DFT results

Compound  Symmetry  System  Theory  Remark  Result  experiment
Ag1 Ni1  P4/mmm  -  r²SCAN  -  magnetic moment per atom 0.2 μB/atom  -
ordered GaTe0.5Se0.5  P3m1  P3m1 site ordering, fraction of unlike pairs = 0%  HSE06+D3  -  theoretical bandgap energy 1.3 eV  GaTe0.5Se0.5 (alloy, monoclinic, C2/m): band gap = 1.8 eV (nanostructure, photoluminescence)
Zr6CuSn  Pm-3  +2% uniaxial strain along [111]  PBEsol  -  volume per atom 20 Å³/atom  -
Ge2 Hg1 Se4 Sn1  Cmmm  -  LDA  -  density of electronic states g(E) within roughly 0.2 eV on either side of the Fermi level 0.225 states/eV per atom  -
Co1 La3 Mg3 Pd2  P-62m  -  N12  -  density of electronic states g(E) within roughly 0.2 eV on either side of the Fermi level 0.846 states/eV per atom  -
CuAu-ordered Ga2PAs  P-4m2  -  PET-OMAD-S+D3(BJ) (machine-learned potential)  -  volume per atom 21 Å³/atom  -
fluorite-type platinum dialuminide  Fm-3m  -  LDA  -  formation energy from the elements -0.9 eV per atom  formation enthalpy = -252 kJ/mol (quoted from the de Boer and Pretorius compilations)
Ru1 Ti4  R-3m  -  PBEsol  -  density of electronic states g(E) within roughly 0.2 eV on either side of the Fermi level 1.026 states/eV per atom  -
C1 Ge1 Si4 Sn2  P1  -  HSE06  doubtful: it includes the strain energy of another functional's geometry  formation energy from the elements 0.4 eV per atom  -
Co3 Fe1 Y2  R-3m  -  PET-OMat-S (machine-learned potential)  -  lowest optical phonon frequency at Γ (imaginary shown as negative) 109.6 cm⁻¹  -
Al3 Co1 Cu8 Ti4  P4/mmm  -  PBEsol+DMFT  -  largest local d moment surviving at long times in the paramagnet 0.745 μB; largest unscreened (instantaneous) d-shell local moment 1.692 μB; quasiparticle mass enhancement 1.555  -
Mn1 Sn2 Zr6  P-62m  at a pressure of 6 GPa  SOGGA11  -  density of electronic states g(E) within roughly 0.2 eV on either side of the Fermi level 1.081 states/eV per atom  -